Computed values

LDA gives a freestanding sheet of CoFeTe2 (space group P-4m2) (2 monolayers) (remark: doubtful) an electronic density of states near the Fermi level (within about 0.2 eV) of 0.706 states/eV per atom.
PBE+D3(BJ) predicts that SnTiSSe3 (space group Pm) has a B0 of 33 GPa.
rSCAN predicts that TiTaVN3 (space group C2) has an electronic density of states near the Fermi level (within about 0.4 eV) of 0.546 states/eV per atom.
HSE06@PBE predicts that Cd2SSe (space group P3m1) has a theoretical max. energy gap near EF of 1.561 eV and a theoretical E_gap (HOMO-LUMO) of 1.561 eV.
PBE+D3(BJ) gives a sheet of TiSTe (space group P3m1) (1 layer) a ⟨dNN⟩ of 2.524 angstrom, a distance between the outermost atomic planes of 3.162 angstrom and an a of 3.527 angstrom.
PBEsol predicts that the (111) surface plane of potassium hexachloromolybdate(IV) (space group Fm-3m) (5.6 Å thick film) has a ⟨dNN⟩ of 2.554 angstrom, a z_max − z_min of the slab's atomic positions of 2.740 angstrom and a closest atom–atom distance of 2.369 angstrom.
PBEsol gives the (001) surface plane of Ruddlesden-Popper strontium orthotitanate (18.8 Å thick film) a theoretical band-gap energy of 2.01 eV. As measured, bulk Sr2TiO4 (I4/mmm) has a band gap of 3.52 eV (powder, 295 K, diffuse reflectance).
LDA predicts that In3PAs2 (space group C2) has a closest atom–atom distance of 2.527 angstrom.